Calculated properties

Compound  Symmetry  Case  Functional  Volume [Å³ per atom]  measured
metallic silver (Ag)  -  -1% uniaxial strain along [001]  PET-OMat-S (machine-learned potential)  18  unstrained Ag (Fm-3m): volume = 17.05 Å³/atom (293 K, diffraction)
Si2GeSn  R3m  -  PET-MAD-S 1.6 (machine-learned potential)  24  -
γ-Ca2SiO4  Pnma  -4.5% biaxial strain in the (001) plane  DFT-PBEsol  13  unstrained Ca2SiO4 (Pnma): volume = 13.72 Å³/atom (diffraction)
Al2YLaO6  I-42m  -  SevenNet-0 (machine-learned potential)  11  -
W3MoGeSi7  Pm  -  PET-OMat-S (machine-learned potential)  14  -
Mg2C  Fm-3m  -  DFT (LDA)  13  -
ReMo2TiS8  P-6m2  -  rev-vdW-DF2  18  -
Heusler ScCu2In  Fm-3m  -  DFT-PBE  17  volume = 16.09 Å³/atom (diffraction)
TaSbS5  Cmcm  -  MACE-MPA-0 (machine-learned potential)  36  -
Pt2Ni3  I4/mmm  -  EAM (force field)  12  -
B2Al3P2As3  Imm2  -  PET-MAD-S 1.6 (machine-learned potential)  18  -
GeSc2S2Te2  Cm  at 4 GPa  rev-vdW-DF2  24  -
ZnMn3O4  R-3m  -  MACE-MPA-0 (machine-learned potential)  11  -
In4P3N  P-43m  -  rVV10  24  -
SnSb2Se2Te2  R-3m  -  DFT-r2SCAN  29  -
BaHfNi4Al6  P6/mmm  -1.2% biaxial strain in the (0001) plane  DFT-PBEsol  16  -
SnMnCu2  Cmcm  -2.25% biaxial strain in the (100) plane  DFT-PBEsol  14  unstrained SnMnCu2 (Fm-3m): volume = 14.72 Å³/atom (diffraction)
lonsdaleite germanium  -  -1.6% biaxial strain in the (10-10) plane  MACE-MPA-0+D3(BJ) (machine-learned potential)  22  unstrained Ge (Fd-3m): volume = 22.64 Å³/atom (298 K, diffraction)
Ni2Cu3Al3  P-6m2  -  DFT-PBEsol  13  -
Cu5W2Ti3  P3m1  at 10 GPa  DFT-r2SCAN  14  -
InSc2YN4  Pmmm  +1% biaxial strain in the (100) plane  MACE-MPA-0 (machine-learned potential)  13  -
TaAl  P4/mmm  -1% uniaxial strain along [001]  PET-OMat-S (machine-learned potential)  17  -
Al3Rh2Ir  C2/m  -3.6% biaxial strain in the (001) plane  DFT-PBEsol  13  -
Sn2Ge2SeS2Te  Pm  Pm order with 44% unlike pairs  MACE-MPA-0 (machine-learned potential)  27  -